Task: estimate the GGA-PBE result for needle-like SrHfSe3 [Pnma].
Answer: net moment 0.00 μB/atom

Q: What does an independent-particle absorption spectrum with spin-orbit coupling (PBE, with HSE06's shift) give for Pa2Pb3O8 [I4/mmm] (gap: HSE06, wavelength: 589, thickness: 500)?
A: The Abbe number with spin-orbit coupling is 11.3.

Task: estimate the r²SCAN result for LaTa7N2 [P4/mmm].
Answer: bulk modulus 170 GPa

Task: estimate the r²SCAN result for NaCuS [P63/mmc].
Answer: energy of formation -0.80 eV/atom

Q: What does G₀W₀@r²SCAN give for AlSeCl [Pnnm]?
A: The computed excess of the least direct gap over the band gap by G0W0, before the exciton is 0.07 eV.

Q: What does r²SCAN+rVV10 give for Zn3YP3 [R3m]?
A: The energy of formation is -0.74 eV/atom.

Task: estimate the r²SCAN result for RbCr(SeO4)2 [P-3].
Answer: volume 15.2 Å³/atom

Q: What does r²SCAN give for Ta3B4C [R-3m]?
A: The net moment is 0.00 μB/atom.

Task: estimate the PBEsol+DMFT at 600 K with a fixed double counting result for C15 GdFe2 [Fd-3m] (double counting: fixed, kelvin: 600).
Answer: magnetic ions' share of the states at the poorer edge of the gap by DMFT, taken as 0 if there is no gap or a wide band sets it 0.0 %

Task: estimate the r²SCAN+U result for gammas-FeLi2SiO4.
Answer: net moment 0.00 μB/atom

Q: What does GGA-PBE give for TaHf2B6 [P6/mmm]?
A: The shear modulus is 226 GPa and the Young's modulus is 528 GPa.

Task: estimate the mBJ result for TiGeTe2Se [Pnma].
Answer: computed excess of the least direct gap over the band gap in mBJ 0.06 eV

Q: What does r²SCAN+U+rVV10 give for TiCrBr6 [P42/m]?
A: The density is 4.01 g/cm³.

Q: What does BEEF-vdW give for SrNaSb [P-62m]?
A: The computed band gap is 1.04 eV.

Q: What does r²SCAN with spin-orbit coupling give for ordered HgTe0.5S0.5 [P3221]?
A: The Rashba coefficient of the conduction edge in r2SCAN is 0.16 eV Å, the share of the conduction edge's spins on one axis in r2SCAN is 48 %, the overall share of the conduction edge's spins on one axis in r2SCAN is 46 % and the valley splitting of the valence edge in r2SCAN is 0.000 meV.

Task: estimate the DD-r²SCANH with spin-orbit coupling result for NbCu2TlS4 [Ama2].
Answer: excess of the least direct gap over the band gap by DD-r2SCANH 0.00 eV

Task: estimate the r²SCAN with independent particles and HSE06's gap, at 589 nm result for ZnS2O7 [P21] (gap: HSE06, wavelength: 589, thickness: 500).
Answer: refractive index at 589 nm, if that lies below the direct gap 1.61 and birefringence at 589 nm, if that lies below the direct gap 0.012

Task: estimate the r²SCAN result for Fe2CaO2S2 [C2/c].
Answer: density 3.07 g/cm³, energy above competing phases 26 meV/atom and cohesive energy 4.89 eV/atom

Q: What does r²SCAN+rVV10 give for Eu2SBr2 [P-3m1]?
A: The volume is 30.6 Å³/atom.

Task: estimate the r²SCAN result for LuSeO3F [P21/m].
Answer: net moment 0.00 μB/atom

Task: estimate the r²SCAN result for ReTaSi [Ima2].
Answer: density 14.71 g/cm³, energy above competing phases -38 meV/atom, cohesive energy 7.27 eV/atom and states at Fermi level 0.27 per eV per atom

Task: estimate the HSE result for LaKTe2 [R-3m].
Answer: volume 39.3 Å³/atom
Experiment gives it a volume of 38.36 Å³/atom (diffraction).

Task: estimate the RPBE result for Ta5Sr3O15 [P4/mmm] (compare: mixture).
Answer: band gap in RPBE 0.00 eV

Q: What does an optimally tuned hybrid with spin-orbit coupling give for HgNa2O2 [I4/mmm]?
A: The computed band gap is 3.77 eV.

Task: estimate the r²SCAN result for Al2BaO4 [P212121].
Answer: energy of formation -3.33 eV/atom
In experiments on Al2BaO4 (P63), the formation enthalpy is -2324 kJ/mol (298 K, Kubaschewski's thermochemical tables).

Task: estimate the a learned potential, harmonic, on a structure that the potential relaxed and DFT didn't result for C3H4SeS [P-1].
Answer: lowest optical phonon at Γ (negative if imaginary) by a learned potential 42 cm⁻¹, highest phonon at Γ without the LO shift by a learned potential 3176 cm⁻¹, lowest phonon among the waves that double the cell (negative if imaginary) by a learned potential 17 cm⁻¹, most imaginary phonon (negative, or 0 if there is none) by a learned potential 0 cm⁻¹, top of the phonon spectrum by a learned potential 3176 cm⁻¹ and mean phonon frequency by a learned potential 962 cm⁻¹

Q: What does r²SCAN+rVV10 give for La2O2Cl [I4/mmm]?
A: The net moment is 0.00 μB/atom.

Task: estimate the r²SCAN+U result for LiMn3O2(BO3) [Pm].
Answer: density 3.64 g/cm³ and energy above competing phases 74 meV/atom

Q: What does r²SCAN give for Na3Ga5O9 [C2]?
A: The energy of formation is -1.97 eV/atom.

Task: estimate the TASK result for PaYRa2O6 [Fm-3m].
Answer: computed excess of the least direct gap over the band gap in TASK 0.03 eV

Task: estimate the r²SCAN result for BiNi2Mn2As [I-42d].
Answer: energy of formation -0.23 eV/atom

Q: What does r²SCAN give for GaNbO4 [P2/c]?
A: The density is 5.91 g/cm³, the energy above competing phases is -11 meV/atom and the cohesive energy is 6.00 eV/atom.